Task: estimate the GGA-PBE result for DyAuIn [P-62m, no. 189].
Answer: volume 23 Å³ per atom
When DyAuIn (P-62m) is measured, the volume is 22.18 Å³/atom (diffraction).